Computed values

Calculations on AlBNAs (R3m) with PET-OMat-S (machine-learned potential) yield a volume of 13 Å³ per atom.
In experiments on ZnSe (F-43m), the band gap is 2.8 eV (bulk). With GW (G₀W₀@PBE), we obtain for ZnSe a calculated smallest direct gap of 2.363 eV.
In experiments on unstrained AlSb (F-43m), the hole mobility is 0.042 m²/(V s), or 420 cm²/(V s) (300 K, pure). In experiments on unstrained AlSb (cubic, F-43m), the electron mobility is 200 cm²/(V s) (300 K). Calculations on AlSb (F-43m) (+1.5% uniaxial strain along [110]) with PBEsol on HSE06 bands+SOC yield an electron mobility at 300 K (mean over directions) of 325.9 cm²/(V s), an electron mobility at 300 K (along the stress) of 628.8 cm²/(V s), an electron mobility at 300 K (across the stress, on average) of 174.4 cm²/(V s), a hole mobility at 300 K (mean over directions) of 771.3 cm²/(V s), a hole mobility at 300 K (along the stress) of 388.7 cm²/(V s) and a hole mobility at 300 K (across the stress, on average) of 962.6 cm²/(V s).
Calculations on LaSn2Pb (P4/mmm) with WC yield a longitudinal speed of sound in a polycrystal of 3.336 km/s, a transverse speed of sound in a polycrystal of 1.790 km/s and an elastic Debye temperature of 196.3 K.
When NaInS1.5Se0.5 (alloy, R-3m) is measured, the band gap is 2.89 eV (optical reflectance). With LDA, we obtain for Na2In2SeS3 (Cm) a calculated band gap of 1.3 eV.
With LDA, we obtain for marcasite FeS2 (Pnnm) (at 15 GPa) a calculated smallest direct gap of 1.252 eV.
Calculations on half-Heusler TiNiGe (at 6 GPa) with PET-OMat-S (machine-learned potential) yield a volume of 15 Å³ per atom.
Calculations on Ti2AlN (P63/mmc) with PW91 (remark: doubtful: it includes the strain energy of another functional's geometry) yield an energy of formation of -1.2 eV per atom.